{"compound": "S2V", "space_group": "R3m, rhombohedral", "method": "r2SCAN+D3(BJ)", "volume per atom [Å3/atom]": 17.4}
{"compound": "D022-Mn3Ga", "space_group": "I4/mmm", "system": "-1% uniaxial strain along [001]", "method": "GGA-PBEsol", "volume per atom [Å3/atom]": 11.9}
{"compound": "loellingite As2Fe", "system": "at 2 GPa", "method": "PET-OMAD-S (machine-learned potential)", "volume per atom [Å3/atom]": 14.6, "measured": "As2Fe (Pnnm) at ambient pressure: volume = 15.24 Å³/atom (diffraction)"}
{"compound": "BaPt4Al", "space_group": "F-43m", "method": "HSE", "volume per atom [Å3/atom]": 19.0}
{"compound": "AlNbO4", "space_group": "Pnc2, orthorhombic", "system": "+2.4% uniaxial strain along [100]", "method": "revPBE0", "volume per atom [Å3/atom]": 10.3}
{"compound": "Mg2Y", "space_group": "I4/mmm", "method": "optB88-vdW", "volume per atom [Å3/atom]": 26.3, "measured": "Mg2Y (P63/mmc): volume = 25.47 Å³/atom (diffraction)"}
{"compound": "AsBeHSr", "space_group": "P3m1, trigonal", "method": "r2SCAN-L", "volume per atom [Å3/atom]": 16.3}
{"compound": "BaSrAl4O8", "space_group": "P1", "method": "r²SCAN", "volume per atom [Å3/atom]": 14.4}
{"compound": "AsCu2Mg2P3Y2", "space_group": "Cm, monoclinic", "method": "MACE-MPA-0 (machine-learned potential)", "volume per atom [Å3/atom]": 19.5}
{"compound": "ClOV", "space_group": "C2/m, monoclinic", "method": "r2SCAN+D3(BJ)", "volume per atom [Å3/atom]": 16.1, "measured": "ClOV (Pmmn): volume = 16.44 Å³/atom (diffraction)"}
{"compound": "Ba2Ge3Mn4Pb", "space_group": "Amm2, orthorhombic", "method": "PET-OMat-S (machine-learned potential)", "remark": "doubtful: it relaxed to a cell whose proportions differ from the given one's by over 8%", "volume per atom [Å3/atom]": 24.2}
{"compound": "2H-Te2W", "space_group": "P63/mmc, hexagonal", "method": "rev-vdW-DF2", "volume per atom [Å3/atom]": 25.5}
{"compound": "Ni3Ti2", "space_group": "C2/m, monoclinic", "method": "r²SCAN", "volume per atom [Å3/atom]": 12.5}
{"compound": "Ge4Ni2TiZr", "space_group": "P4mm, tetragonal", "system": "at 10 GPa", "method": "r2SCAN-L", "volume per atom [Å3/atom]": 14.5}
{"compound": "ZrCoZn", "space_group": "Cmcm", "system": "-0.8% uniaxial strain along [001]", "method": "r²SCAN", "volume per atom [Å3/atom]": 15.1}
{"compound": "Co2GeSn2", "space_group": "P-3m1, trigonal", "method": "optB88-vdW", "volume per atom [Å3/atom]": 16.8}
{"compound": "FeV5", "space_group": "Cmmm, orthorhombic", "method": "r²SCAN", "volume per atom [Å3/atom]": 12.5}
{"compound": "MoSSe3Ta", "space_group": "P3m1, trigonal", "method": "r2SCAN+rVV10", "volume per atom [Å3/atom]": 20.8}
{"compound": "Ag3BaIn", "space_group": "I4mm, tetragonal", "method": "GGA-PBEsol", "volume per atom [Å3/atom]": 25.2}
{"compound": "HgSe2Te2Zn3", "space_group": "R3m, rhombohedral", "system": "-1% uniaxial strain along [1-100]", "method": "r²SCAN", "volume per atom [Å3/atom]": 27.1}
{"compound": "Ti2CAs", "space_group": "R3m", "method": "PET-MAD-S 1.6 (machine-learned potential)", "volume per atom [Å3/atom]": 13.2}
{"compound": "ordered Hf0.5Zr0.5Cu", "space_group": "P4mm, tetragonal", "method": "PET-OMAD-S (machine-learned potential)", "volume per atom [Å3/atom]": 16.6}
{"compound": "CdLiRbS2", "space_group": "P3m1, trigonal", "method": "MS1", "volume per atom [Å3/atom]": 25.1}
{"compound": "GeSi5", "space_group": "P21, monoclinic", "method": "r²SCAN", "volume per atom [Å3/atom]": 18.7}